Calculated properties

Cu2 In1 O4 Sc1 [P-3m1] was studied in DFT-r2SCAN, where its volume equals 13.2 Å³/atom. MgAgAs-type ScAuSn was studied in SCAN, where its volume equals 22.0 Å³/atom. When ScAuSn (F-43m) is measured, the volume is 22.04 Å³/atom (diffraction). I1 S4 Ti2 Y1 [P4/mmm] was studied in DFT-PBEsol, where its volume equals 24.6 Å³/atom. Within PBE+D3(BJ), F8 Ge1 Si1 [C2/m] (remark: doubtful) is found to have a volume of 12.3 Å³/atom. Within PBE+U, Hg2 Se1 Te1 [P-4m2] is found to have a volume of 33.8 Å³/atom. Within MACE-MPA-0 (machine-learned potential), C6 Si2 Ta7 W1 [Cm] (uniaxial strain ∥ [001]: -1.6%) is found to have a volume of 12.5 Å³/atom. Within DFT (LDA), Ge2 Ni1 Ru1 [P2$_1$/m] (biaxial ε$_∥$ = +1.2%, (001) plane) is found to have a volume of 13.9 Å³/atom. Bi1 Nb1 O4 [I-4m2] (at 5 GPa) was studied in TPSS, where its volume equals 15.7 Å³/atom. When Bi1 Nb1 O4 (P-1) at ambient pressure is measured, the volume is 13.55 Å³/atom (diffraction). Cd2AsBr [R3m] was studied in MACE-MPA-0 (machine-learned potential), where its volume equals 32.9 Å³/atom. A15 V3Si [Pm-3n] was studied in DFT-r2SCAN, where its volume equals 12.8 Å³/atom. In the lab, V3Si (Pm-3n) shows a volume of 13.30 Å³/atom (diffraction). Within DFT-PBE, Al1 K1 O2 [Fd-3m] is found to have a volume of 16.5 Å³/atom. Experimentally, Al1 K1 O2 (Pbca) has a volume of 14.35 Å³/atom (300 K, diffraction). O6 Sb2 W1 [Aea2] (biaxial ε$_∥$ = -1%, (010) plane) was studied in PET-OMat-S (machine-learned potential) (remark: doubtful: it relaxed to a cell whose proportions differ from the given one's by over 8%), where its volume equals 14.3 Å³/atom. As measured, unstrained O6 Sb2 W1 (P-1) has a volume of 14.04 Å³/atom (295 K, diffraction).